| Compound | Symmetry | Case | Functional | Remark | Highest phonon wavenumber at q = 0 (without LO–TO splitting) [cm^-1] | measured |
|---|---|---|---|---|---|---|
| LiAgS | F-43m | - | AM05 | without LO-TO splitting | 270 | - |
| Au2AgZn | P4/mmm | at 8 GPa | HISS | without LO-TO splitting | 193 | - |
| Li3RhO4 | Cmmm | - | r2SCAN | not the ground state; without LO-TO splitting | 668 | - |
| Zn3Se2Te | Imm2 | - | B3LYP | without LO-TO splitting | 199 | - |
| TaRu5Si4 | P4/mmm | at 2 GPa | PET-MAD-S 1.6 (machine-learned potential) | without LO-TO splitting | 439 | - |
| Pb3SnSe4 | R-3m | -1% biaxial strain in the (0001) plane | LDA | without LO-TO splitting | 163 | - |
| Ca3AsIBr2 | P4/mmm | - | r2SCAN | without LO-TO splitting | 209 | - |
| TiMoC2 | R3m | - | r2SCAN | without LO-TO splitting | 739 | - |
| MoSi2-type Ti2Pd | - | -2.25% uniaxial strain along [100], other dimensions held | PBEsol | without LO-TO splitting | 327 | - |
| CdZnS2 | P3m1 | - | PBEsol | without LO-TO splitting | 325 | - |
| Cs2TlVSe4 | I-42m | -2.25% uniaxial strain along [110] | PBEsol | without LO-TO splitting | 381 | - |
| Sc2SbAsO6 | R3m | -1.6% biaxial strain in the (10-10) plane | HSE06 | without LO-TO splitting | 781 | - |
| B4N2PAs | R3m | +0.8% uniaxial strain along [11-20] | PBEsol | without LO-TO splitting | 1064 | - |
| Ca2ZnNi2 | Immm | +0.8% biaxial strain in the (100) plane | PBEsol | without LO-TO splitting | 223 | - |
| Ta3InB | Pm-3m | - | LDA | without LO-TO splitting | 725 | - |
| PtS2 | P63mc | - | rVV10 | without LO-TO splitting | 322 | PtS2 (P-3m1): highest zone-centre phonon = 343 cm⁻¹ (film, Raman) |
| BeHgS2 | I-42d | - | PET-MAD-S 1.6+D3(BJ) (machine-learned potential) | without LO-TO splitting | 555 | - |
| Rb2HgF5 | P4/mmm | - | r2SCAN | without LO-TO splitting | 440 | - |
| PdFeOTe | P4/nmm | - | HSE06 | doubtful: it relaxed to a cell whose proportions differ from the given one's by over 8%; without LO-TO splitting | 551 | - |
| Ruddlesden-Popper Ba2ZrO4 | - | at 12 GPa | SOGGA | without LO-TO splitting | 631 | - |
| pyrite-type SiO2 | Pa-3 | - | MACE-MPA-0 (machine-learned potential) | without LO-TO splitting | 799 | SiO2 (rutile (stishovite), P42/mnm): highest zone-centre phonon = 967 cm⁻¹ (Raman scattering) |
| InAl4N4As | R3m | - | HSE06 | without LO-TO splitting | 775 | - |
| HfPt5Al | P4/mmm | - | PBEsol | without LO-TO splitting | 377 | - |
| Cd2Au3Si | R-3m | - | r2SCAN | without LO-TO splitting | 313 | - |